Calculated properties

At the optB88-vdW level, ZrSn2Se6 (space group C2/m) shows a formation energy of -0.63 eV per atom.
At the PET-OMat-S (machine-learned potential) level, RbNaLiAs (space group R3m) shows a volume of 31.2 Å³ per atom.
According to r2SCAN+rVV10, TiRu (space group Cmmm) has a volume of 14.5 Å³ per atom. As measured, TiRu (Pm-3m) has a volume of 14.42 Å³/atom (diffraction).
At the DFT (LDA) level, Y2O2Te (space group P-3m1) shows a formation energy of -3.20 eV per atom.
According to HSEsol, LiAgS (space group F-43m) (on the lattice of LiAgSe) has a calculated smallest direct gap of 1.369 eV.
At the DFT-HSE06 level, Pb2Mg2SeSTe2 (space group Pm) shows a volume of 27.1 Å³ per atom.
At the r2SCAN50 level, layered perovskite Sr2Nb2O7 (space group Cmc21) shows a calculated smallest direct gap of 7.502 eV. Experiment gives it a band gap of 3.9 eV (layered perovskite).
At the DFT-r2SCAN level, Cu3BiTe4 (space group C2/m) shows a density of states within about 0.2 eV of the Fermi level of 0.386 states/eV per atom.
According to DFT-PBEsol, Cd5SSe2Te2 (space group R3m) has an elastic Debye temperature of 223.2 K.
According to DFT-PBEsol, Sb2GaP3 (space group R3) (on the lattice of In2GaP3) (remark: without LO-TO splitting) has a highest zone-center phonon frequency of 382 cm⁻¹.
According to r2SCAN+rVV10, W2RuN (space group P-6m2) has a volume of 12.4 Å³ per atom.
At the DFT-r2SCAN level, MgRhCu2 (space group I-4m2) shows a formation energy of -0.15 eV per atom.